DFT results

Task: estimate the DFT (r2SCAN) result for a Ba_Ca center in calcium disilicide (CaSi2) (I41/amd) (on 1 of 10 sublattice sites).
Answer: density of states within about 0.4 eV of the Fermi energy 0.269 states/eV per atom

Q: What does DFT (PBEsol) give for a neutral Sc_Mo center in CaSc2MoO6 (calcium scandium molybdenum oxide) (R3) (40 atoms per supercell, pure elements as reference)?
A: The defect formation energy is -5.63 eV.

Task: estimate the PBE0 result for a F_O center (4-fold site) in Na4MoN2O2 (P-1) (on 1 of 8 sublattice sites) (remark: doubtful: differences from other cells or methods may come from unequal k-meshes, smearings or other settings).
Answer: highest spin moment of any atom 0.340 μB

Task: estimate the rev-vdW-DF2 result for a P_S center (site 2 of 6) in ordered HfS1.2Te0.8 (P3m1) (on 1 of 18 sublattice sites).
Answer: substitution energy 2.48 eV

Q: What does DFT (r2SCAN) give for a neutral V_Zn center (next to 2 Sc, 4 Y and 8 Zn) in YScZn6 intermetallic (P4/mmm) (32 atoms per supercell, pure elements as reference)?
A: The defect formation energy is 1.79 eV.

Task: estimate the DFT (r2SCAN) result for a F_O center (site 4 of 4) in MgO8Cl2 (P21/c) (on 1 of 32 sublattice sites).
Answer: lattice parameter along the a axis 4.873 Å, b 8.468 Å, cell length c 7.902 Å and per-atom volume change ΔV/V0 1.431 %

Q: What does PBEsol+SOC give for La3Mn2N5 (lanthanum manganese nitride) (Immm) (remark: not the ground state)?
A: The density of states within about 0.2 eV of the Fermi energy is 0.538 states/eV per atom, the highest spin moment of any atom is 1.864 μB and the largest orbital moment magnitude on any atom is 0.023 μB.

Task: estimate the hybrid DFT (HSE06) result for thortveitite-type indium digermanate.
Answer: mean atomic volume 13.0 Å³/atom
When In2Ge2O7 (C2/m) is measured, the volume is 12.73 Å³/atom (300 K, diffraction).

Task: estimate the hybrid DFT (HSE06) result for O substituting for Cl (next to 1 Mg and 2 Mn) in a sheet of Mg2MnCl6 (1 in 18) (remark: doubtful).
Answer: ionisation energy 7.34 eV

Q: What does DFT (r2SCAN) give for the (100) surface plane of CoIn5 intermetallic (I4/mcm) (d_slab = 6.9 Å)?
A: The work function is 4.10 eV.

Q: What does r2SCAN+rVV10 give for LuMn6Sn6 intermetallic (P6/mmm)?
A: The density of states within about 0.4 eV of the Fermi energy is 0.654 states/eV per atom, the near-EF spin polarization is -43.33 % and the highest spin moment of any atom is 3.767 μB.
As measured, it has an ordered moment of 2.14 μB (for Mn, 2 K, neutron diffraction).

Task: estimate the DFT (r2SCAN) result for a Bi_Te center in AgCuIn2Se2Te2 (C2) (on 1 of 8 sublattice sites).
Answer: total magnetic moment per cell 1 μB and highest spin moment of any atom 0.220 μB

Q: What does hybrid DFT (HSE06) give for the (11-20) surface plane of Ta2V2CN3 (P3m1) (d_slab = 7.8 Å)?
A: The work function is 3.87 eV.

Q: What does hybrid DFT (HSE06) give for the (010) surface plane of Hg2ZnTe3 (mercury zinc telluride) (Cc) (d_slab = 13.5 Å)?
A: The calculated band gap is 1.28 eV.

Task: estimate the DFT (r2SCAN) result for Pd5AuCu4 (Amm2).
Answer: formation energy per atom -0.12 eV/atom

Q: What does PET-OMAD-S (machine-learned potential) give for a neutral Al_Rh center in BaRhAl6 intermetallic (P4/mmm) (32 atoms per supercell, pure elements as reference)?
A: The defect formation energy is 2.07 eV.